Calculations on Mg2BiCl in R3m, no. 160 with PBE+D3(BJ) (remark: doubtful: the gap is so narrow that the bands may be inverted) yield a mean electron mass of 0.03 electron masses.
Calculations on Cd4MnTe5 in Imm2, no. 44 with MACE-MPA-0 (machine-learned potential) yield a bulk modulus of 35 GPa.
Calculations on B3P2As in I-4m2, no. 119 (-1% uniaxial strain along [100]) with GFN1-xTB (tight binding) (remark: doubtful) yield a mean electron mass of 0.43 electron masses.
Calculations on In2GaAl3N6 in Cm, no. 8 with DFT-PBEsol yield a volume of 12.2 Å³ per atom.
Calculations on MgBi2TiO6 in R3, no. 146 (+1.6% biaxial strain in the (0001) plane) with RPBE (remark: doubtful) yield a hole mass (harmonic mean over directions) of 1.382 m_e.
Calculations on Cd6S2Se3Te in P31m (+1.2% uniaxial strain along [0001]) with HSE06@PBE yield a calculated band gap of 1.61 eV.
With DFT-PBE, we obtain for a nanosheet of SnBiAuTe4 an energy of formation of -0.09 eV per atom.
In the lab, unstrained Bi4Te3 (R-3m) shows a = 4.451, c = 41.888 Å (diffraction). In the lab, unstrained Bi4Te3 (pilsenite, R-3m) shows a density of 8.45 g/cm³. Calculations on pilsenite (Bi4Te3) (+1.5% biaxial strain in the (0001) plane) with DFT-PBE yield a lattice constant a of 4.577 Å, a lattice constant c of 42.14 Å, a density of 7.942 g/cm³, a mean distance to the nearest neighbour of 3.145 Å, a shortest distance from Te to its first shell of neighbours of 3.125 Å and a longest distance from Te to its first shell of neighbours of 3.304 Å.
Calculations on Al5P3N2 in R3m, no. 160 with MACE-MPA-0 (machine-learned potential) (remark: without LO-TO splitting) yield a top optical phonon of 704 cm⁻¹.
With MACE-MPA-0 (machine-learned potential), we obtain for Hf2ZrNbO8 in I-42m a volume of 11.4 Å³ per atom.
Calculations on ScRuGa2 in Fm-3m with DFT (r2SCAN) yield a volume of 15.3 Å³ per atom.
Calculations on V3PtSi4 in Pm, no. 6 with DFT-PBEsol yield a net moment of 0.09 μB per atom.
With r2SCAN+rVV10, we obtain for CoNi2Si6 in I4/mmm, no. 139 a density of states within about 0.2 eV of the Fermi level of 0.136 states/eV per atom.
Calculations on Cs2RbBiF6 in Fm-3m, no. 225 with WC yield a calculated band gap of 4.79 eV.
Calculations on vacancy-ordered double perovskite Cs2HfCl6 with DFT-PBE (remark: without LO-TO splitting) yield a top optical phonon of 315 cm⁻¹.
Calculations on In2Ga2P3Bi in Cm, no. 8 with DFT-PBEsol yield a density of 5.521 g/cm³, a mean distance to the nearest neighbour of 2.459 Å, a lattice constant a of 13.86 Å, a lattice constant b of 4.090 Å, a lattice constant c of 7.231 Å and a β of the conventional cell of 99.98 °.
With DFT-PBE, we obtain for In3V3N8 in Pm (+1.2% biaxial strain in the (001) plane) (remark: doubtful) a hole mass (harmonic mean over directions) of 1.683 m_e.
Measurements on CoP3 (Im-3) find a formation enthalpy of -204.7 kJ/mol, or -0.5304 eV/atom (298 K, relative to white phosphorus). Calculations on skutterudite CoP3 with DFT-PBE yield an energy of formation of -0.53 eV per atom.
With HSE06@PBE, we obtain for ordered Ga0.8Al0.2P in Imm2, no. 44 a calculated smallest direct gap of 2.427 eV.
With PET-OMat-S (machine-learned potential), we obtain for NiCuSnBi in P3m1, no. 156 an energy of formation of -0.04 eV per atom.
With SevenNet-0 (machine-learned potential), we obtain for IrCo3Si4 in R3, no. 146 (+2% uniaxial strain along [0001]) (remark: without LO-TO splitting) a top optical phonon of 384 cm⁻¹.
Calculations on Zn2PBr in P3m1, no. 156 (on the lattice of Mn2PBr) with DFT (LDA) yield a calculated band gap of 0.00 eV.
Calculations on Fe2Co3Ni3 in Fmmm (-3% uniaxial strain along [010]) with DFT-PBEsol yield a calculated band gap of 0.00 eV.
With DFT (LDA), we obtain for AuScZn2 in Fm-3m, no. 225 a volume of 15.2 Å³ per atom.
Calculations on CoNiTe2 in P-3m1, no. 164 (+2% uniaxial strain along [0001]) with DFT-PBE yield a density of states within about 0.2 eV of the Fermi level of 0.801 states/eV per atom, a mean Fermi velocity of 3.269 10⁵ m/s, an energy relative to the unstrained cell of 2.495 meV/atom and a uniaxial stress, positive in tension of 2.173 GPa.
When unstrained HfSiO4 (amorphous) is measured, the band gap is 6.0 eV. Calculations on HfSiO4 in I41/amd (+3.6% uniaxial strain along [100], other dimensions held) with HSE06@PBE yield a calculated band gap of 7.09 eV.
With SevenNet-0 (machine-learned potential), we obtain for CuNbO3 in R-3 an energy of formation of -1.80 eV per atom.
With DFT-PBEsol, we obtain for Ge2SiN4 in Cc (-1.5% biaxial strain in the (001) plane) a lattice constant a of 6.654 Å, a lattice constant b of 9.345 Å, a lattice constant c of 5.819 Å, a density of 5.127 g/cm³, a mean distance to the nearest neighbour of 1.779 Å and a shortest distance from Si to its first shell of neighbours of 1.735 Å.
As measured, Fe2PO5 (I41/amd) at ambient pressure has a volume of 11.08 Å³/atom (293 K, diffraction). With DFT-PBEsol, we obtain for beta-Fe2PO5 (at 5 GPa) a volume of 10.8 Å³ per atom.
Calculations on YBiGa2O6 in R3 with SevenNet-0+D3(BJ) (machine-learned potential) yield an energy of formation of -2.20 eV per atom.
Calculations on CoAgAl2 in P4/mmm (no spin) with DFT (LDA) (remark: doubtful: it includes the strain energy of another functional's geometry) yield an energy relative to the ferromagnetic start of 1.99 meV per Co atom.
Calculations on ScHf2TaO8 in I-4 with hybrid DFT (HSE06) yield a calculated band gap of 5.22 eV.